Computed values

formula & space group & case & functional & remark & theoretical band gap [eV] & experiment \\
\hline
rhombohedral MnRuRhGa & R3m & - & PBEsol+DMFT & - & 0.00 & - \\
monoclinic Hf$_{2}$ZrSnS$_{8}$ & P2/m & - & evGW0@r²SCAN & - & 1.45 & - \\
Pb2LaTaO6 & R-3 & - & DD-r²SCANH & - & 4.46 & - \\
orthorhombic niobium(V) oxybromide & Aem2 & in the VOBr$_{3}$ lattice & r2SCAN & - & 1.80 & - \\
orthorhombic thallium lead iodide & Cmcm & - & PBEsol & - & 1.95 & band gap 2.3 eV (indirect) \\
hexagonal Au$_{5}$Zn & P$\bar{6}$2m & uniaxial [0001] strain of -1.5%, laterally clamped & r2SCAN & - & 0.00 & - \\
C4Br4S3 & P-1 & - & HSE06+D3(BJ) & - & 2.50 & - \\
triclinic C$_{18}$H$_{12}$N$_{2}$S$_{2}$ & P$\bar{1}$ & 8 GPa & HSE06+D3(BJ) & - & 0.00 & - \\
Zr5Te4 & I4/m & -4.5% biaxial strain in the (001) plane & optB86b-vdW & - & 0.00 & - \\
orthorhombic ordered In$_{0.875}$Al$_{0.125}$Sb & Amm2 & [010] axis strained uniaxially by -2% & HSE06 & - & 0.47 & - \\
PbCdS2 & R-3m & at 1.5 GPa & PBEsol+D3(BJ) & - & 0.76 & - \\
tetragonal LaVO4 & I41/amd & - & MS0 & - & 3.60 & LaVO4 (P21/c): optical gap 3.4 eV (roughly, from a Tauc plot that assumes an indirect gap, at room temperature, by diffuse reflectance, on a polycrystal) \\
YAl3O6 & R-3 & - & HSE06 & - & 6.92 & - \\
tetragonal ordered Hf$_{0.2}$Ti$_{0.8}$N & I4/mmm & [110] axis strained uniaxially by +1.5% & HSE06 & - & 0.00 & - \\
GaB2P2Sb & P3m1 & - & PBE0 & - & 1.55 & - \\
MgGe2Sn2O5 & Cm & on the lattice of MgCd2Sn2O5 & HISS & doubtful: a control may not isolate what it is meant to, or may not be quite as described & 2.36 & - \\